First-principles data

Formula & Symmetry & System & Functional & Remark & Result & experiment \\
\hline
SnGe2SiS8 & P-4 & - & r2SCAN & - & computed band-gap energy 2.91 eV & - \\
MgMn$_5$O$_8$ & I-4m2, tetragonal & - & B3PW91 & not the ground state & computed widest band gap in the vicinity of the Fermi level 2.405 eV; computed energy of the lowest unoccupied state relative to the highest occupied state 2.405 eV; largest single-site spin moment (m$_{max}$) 4.495 μ_B & - \\
MoRuAl$_4$ (100) surface & Cmmm, orthorhombic & 4.5 Å thick film & r2SCAN & - & computed band-gap energy 0.00 eV & - \\
V$_5$Se$_4$ & I4/m, tetragonal & - & PBEsol & - & heat of formation -0.71 eV atom⁻¹ & - \\
Ir8In & I4/mmm & Ni substituting for Ir (next to 2 In and 10 Ir), 1 in 24 & PBEsol+DMFT & - & largest long-lived d-shell local moment in the paramagnetic state 0.148 μ_B; maximum instantaneous local moment of a d shell 1.043 μ_B & - \\
Sc3Pd2Al3Si & P31m & Au substituting for Pd, 1 in 12 & r2SCAN & - & near-Fermi-level density of states (DOS, window half-width ≈ 0.4 eV) 0.454 states/eV per atom & - \\
ordered Hf$_{0.125}$Ti$_{0.875}$N & C2/m, monoclinic & - & MACE-MPA-0 (machine-learned potential) & - & Hill-averaged shear modulus G$_H$ 157.1 GPa; Hill-averaged Young's modulus 389.8 GPa; ν$_H$ 0.240 & - \\
ordered Y$_3$In$_{0.75}$Al$_{0.25}$ & P4/mmm, tetragonal & neutral yttrium vacancy ($\mathrm{V_{Y}}$) (site 1 of 5), periodic cell with 32 atoms & r2SCAN & - & mean radial displacement of the defect's first coordination shell (positive outward) -0.113 angstrom; maximum change in position of a host atom 0.190 angstrom & - \\
cubic hafnium pyrovanadate & Pa-3, cubic & - & PBEsol & - & lattice constant a 8.879 angstrom & a = 8.753 Å (diffraction) \\
Ag$_2$CdSnSe$_4$ & I-42m, tetragonal & phosphorus-on-selenium substitution ($\mathrm{P_{Se}}$), substituted fraction x = 1/20 & HSE06 & - & lattice constant a 5.983 angstrom; c-axis lattice parameter 12.52 angstrom; average of the 4 shortest interatomic distances from the doping site 2.486 angstrom; relative change in volume per atom -0.891 % & - \\
MgGaAs & C2, monoclinic & - & PBEsol & - & min. optical phonon freq. at Γ (imag. as negative) 46.51 1/cm & - \\
ordered AlP$_{0.2}$As$_{0.4}$Sb$_{0.4}$ & R3m, rhombohedral & - & HSE06 & - & computed widest band gap in the vicinity of the Fermi level 1.241 eV; computed energy of the lowest unoccupied state relative to the highest occupied state 1.241 eV & - \\
PtCuAl & - & (110)-oriented slab, ≈8 Å thick, Cu → Ni substitution at the outermost Cu sites & HSE06 & - & computed band-gap energy 0.00 eV & - \\
K$_2$MnHgCl$_6$ & P-1, triclinic & - & PET-OMat-S (machine-learned potential) & not the ground state & heat of formation -1.46 eV atom⁻¹ & - \\
LaAgCu & - & (110)-oriented slab, thickness t ≈ 8 Å (ordered-cell indices), Sc substitution at the outermost La sites & r2SCAN & - & workfunction 3.01 eV & - \\
ZrTi$_5$C$_6$ & P-3m1, trigonal & neutral titanium vacancy ($\mathrm{V_{Ti}}$) (site 2 of 3), periodic cell with 48 atoms & HSE06 & doubtful: the cell's symmetry or starting geometry may have kept it from a lower structure & near-Fermi-level density of states (DOS, window half-width ≈ 0.4 eV) 0.182 states/eV per atom & - \\